[DFT (PBEsol)] cubic diamond (C): computed bandgap = 4.0 eV [experimental value: band gap 5.6 eV (diamond)]
[PBE+D3(BJ)] ordered InAs0.25Sb0.75 in P-43m, #215, lattice parameters set to Ga4AsSb3 values: computed bandgap = 0.2 eV
[HSE06 hybrid DFT] ordered Ba0.5Ca0.5Hf0.5Ti0.5O3 in I-4, #82: computed bandgap = 4.4 eV
[r2SCAN meta-GGA] RePBr in P-6m2, #187: computed bandgap = 0.0 eV
[PBE0@PBE] GaN, under biaxial strain of +2.4% in the (11-20) plane, other dimensions fixed: computed bandgap = 3.3 eV [experimental value: unstrained GaN (P63mc): band gap 3.39 eV (bulk)]
[r2SCAN meta-GGA] SrAl2Si2 in P-3m1, #164, at p = 3 GPa: computed bandgap = 0.0 eV
[r2SCAN meta-GGA] KBiTe2 in R-3m, on the lattice of TlBiTe2: computed bandgap = 1.4 eV
[GW (G₀W₀@PBE)] gamma-CuBr in F-43m, #216, +2% biaxial strain parallel to (111): computed bandgap = 1.2 eV [experimental value: unstrained CuBr (cubic, F-43m): band gap 2.94 eV (293 K)]
[vdW-DF-cx] PdPtCo2O4 in C2/m, +2% biaxial strain in the (010) plane, other dimensions held: computed bandgap = 0.0 eV
[WC] SbTe4 in P4/mcc: computed bandgap = 0.0 eV
[DFT (PBEsol)] YAuOTe in P3m1, #156: computed bandgap = 0.0 eV
[WC] MgO: computed bandgap = 4.6 eV [experimental value: band gap 8.0 eV (rock-salt, approximate value)]
[HSE06@PBE] KN3 in P4/mmm, #123, lattice parameters set to RbN3 values: computed bandgap = 4.8 eV
[HSE03] SnPbSSe in Pmc2_1, #26: computed bandgap = 0.9 eV
[r2SCAN meta-GGA] Na2LiS3 in Amm2, #38, -2% biaxial strain parallel to (001): computed bandgap = 0.8 eV
[GW (G₀W₀@PBE)] ordered W0.5Mo0.5S2 in P-6m2, #187: computed bandgap = 1.3 eV [experimental value: W0.5Mo0.5S2 (alloy, P63/mmc): band gap 1.4 eV (photoluminescence at ambient conditions)]